According to DFT-r2SCAN, Li2W2O7 (lithium ditungstate) (P-1) (T = 300 K) has a median v_g (heat carriers, lowest-κ direction) of 1.6 km s⁻¹ and a median heat-carrier lifetime in the least thermally conductive direction of 27 ps. At the DFT-r2SCAN level, the XPS Nb 3d signal of TiNbN2 (P4/mmm) (reference: niobium, in space group 229) shows an E_B referred to the Fermi level of 204.34 eV, a core-level binding energy shift of 2.04 eV, an initial-state term of the binding energy shift ΔE_B of 2.20 eV and a relaxation contribution to the binding energy shift of -0.16 eV. According to HSE06 + spin-orbit coupling, holes in the valence band of Mg(AsF6)2 (magnesium hexafluoroarsenate) (P-1) (remark: The holes are so heavy that they may hop rather than move in bands, which the calculation assumes) has a maximum power factor per unit relaxation time (PF/τ) at 300 K of 6.3 ×10¹⁰ W/(m K² s), a maximum power factor per unit relaxation time (PF/τ) at 600 K of 6.2 ×10¹⁰ W/(m K² s) and a maximum power factor per unit relaxation time (PF/τ) at 900 K of 5.5 ×10¹⁰ W/(m K² s). At the r²SCAN+rVV10 level, In5As3Se3 (Pmm2) (T = 300 K) shows a lattice thermal conductivity of 3.0 W m⁻¹ K⁻¹, a monoisotopic lattice thermal conductivity of 3.0 W m⁻¹ K⁻¹, a phonon thermal conductivity κ_ph in grains of size 100 nm of 2.1 W m⁻¹ K⁻¹, a lattice contribution to the thermal diffusivity of 2.2 mm²/s, a constant-volume volumetric heat capacity ρc_v of 1.36 MJ/(m³ K) and a heat-capacity-weighted anharmonic linewidth-to-frequency ratio in percent of 1.4. According to DFT-r2SCAN, ScSnO2F (P4mm) (remark: without LO-TO splitting) has a highest Γ-point phonon frequency of 530 1/cm. According to PBEsol + spin-orbit coupling, FeB-type thorium monosilicide has a phonon energy ħω below which 50% of the resistivity ρ(77 K) arises of 11 meV. According to HSE06 + spin-orbit coupling, conduction electrons in LaCuSi (P63/mmc) has a S (300 K, doping 1e+18 cm⁻³) of -13 μV/K, a S (300 K, doping 1e+19 cm⁻³) of -13 μV/K, a S (300 K, doping 1e+20 cm⁻³) of -13 μV/K and a S (300 K, doping 1e+21 cm⁻³) of -12 μV/K. According to DFT-r2SCAN, MgHfO3 (magnesium hafnate) (R3c) has a phonon-induced slope of E_g(T) at 300 K without thermal expansion of -0.96 meV/K, a fixed-lattice el-ph contribution to ΔE_g(ZPR) of -625 meV and a phonon-induced band gap shift at 300 K (fixed lattice, including zero-point motion) of -779 meV. According to r²SCAN+rVV10, AgIn4AlTe8 (P-42m) (T = 300 K) has a 50% thermal conductivity accumulation frequency of 25 1/cm and a 90% thermal conductivity accumulation frequency of 51 1/cm. At the DFT-r2SCAN level, rhombohedral molybdenum diboride shows a V/N of 9.1 Å³/atom. In experiments on MoB2 (P6/mmm), the volume is 8.36 Å³/atom (diffraction). According to HSE06 + spin-orbit coupling, conduction electrons in Cs3BP2 (C2/c) has a S (600 K, doping 1e+18 cm⁻³) of -630 μV/K, a S (600 K, doping 1e+19 cm⁻³) of -432 μV/K, a S (600 K, doping 1e+20 cm⁻³) of -240 μV/K and a S (600 K, doping 1e+21 cm⁻³) of -78 μV/K. At the DFT-r2SCAN level, NaSi3BO8 (P-1) shows a frequency of the highest polar LO mode of 1252 1/cm. At the DFT-r2SCAN level, Ba2BiAlO6 (Fm-3m) shows a one-dimensional r.m.s. amplitude of vibration of barium atoms at 298 K of 0.068 angstrom, a one-dimensional r.m.s. amplitude of vibration of bismuth atoms at 298 K of 0.049 angstrom, a one-dimensional r.m.s. amplitude of vibration of aluminum atoms at 298 K of 0.065 angstrom and a one-dimensional r.m.s. amplitude of vibration of oxygen atoms at 298 K of 0.084 angstrom. At the r²SCAN+rVV10 level, zinc-blende magnesium selenide (T = 300 K) shows a 50% thermal conductivity accumulation frequency of 62 1/cm and a 90% thermal conductivity accumulation frequency of 102 1/cm. According to DFT-r2SCAN, YCuO3 (Pnma) (at 600 K) has a lattice thermal conductivity of 4.6 W m⁻¹ K⁻¹, a monoisotopic lattice thermal conductivity of 4.7 W m⁻¹ K⁻¹, a phonon thermal conductivity κ_ph in grains of size 100 nm of 3.8 W m⁻¹ K⁻¹, a lattice contribution to the thermal diffusivity of 1.3 mm²/s, a constant-volume volumetric heat capacity ρc_v of 3.44 MJ/(m³ K) and a heat-capacity-weighted anharmonic linewidth-to-frequency ratio in percent of 2.9. At the DFT-r2SCAN level, ErPO4 (I41/amd) shows an Er phonon band center of 148 1/cm, a P phonon band center of 656 1/cm and an O phonon band center of 523 1/cm. According to DFT-r2SCAN, Cu3Ag (P4/nmm) has a percentage lattice strain Δa/a at 1% volume dilatation of 0.26 and a per cent change in c-axis length for a unit-cell volume change of 1 per cent of 0.49. At the HSE06 + spin-orbit coupling level, conduction electrons in ZrCl4 (zirconium tetrachloride) (P2/c) shows a S (600 K, doping 1e+18 cm⁻³) of -790 μV/K, a S (600 K, doping 1e+19 cm⁻³) of -592 μV/K, a S (600 K, doping 1e+20 cm⁻³) of -394 μV/K and a S (600 K, doping 1e+21 cm⁻³) of -198 μV/K. At the r²SCAN+rVV10 and r²SCAN level, Sb(TeO3)Cl (Pnma) shows an isotropic average of the electronic dielectric tensor of 4.46. At the HSE06 + spin-orbit coupling level, holes in the valence band of Ca4Cu3Zn2P5 (P63/mmc) shows a S (300 K, doping 1e+18 cm⁻³) of 425 μV/K, a S (300 K, doping 1e+19 cm⁻³) of 232 μV/K and a S (300 K, doping 1e+20 cm⁻³) of 59 μV/K. According to r²SCAN+U, Y2NiRhO6 (P21/c) (T = 300 K) has an ω at 50% κ_ph accumulation (100 nm grains) of 82 1/cm and an ω at 90% κ_ph accumulation (100 nm grains) of 239 1/cm. According to DFT-HSE06, the XPS Y 3d5/2 signal of YPd (Cmcm) has an E_B referred to the Fermi level of 155.29 eV. At the DFT-r2SCAN level, CoSnS (P21/c) (T = 600 K) shows a 50% thermal conductivity accumulation frequency of 52 1/cm and a 90% thermal conductivity accumulation frequency of 111 1/cm. According to DFT-r2SCAN, Ca(HF2)2 (Fddd) has a phonon free energy F_ph(50 K) of 103 meV per atom, a phonon free energy F_ph(100 K) of 101 meV per atom, a phonon free energy F_ph(200 K) of 91 meV per atom, a phonon free energy F_ph(298 K) of 75 meV per atom, a phonon free energy F_ph(600 K) of -6 meV per atom and a phonon free energy F_ph(1000 K) of -162 meV per atom.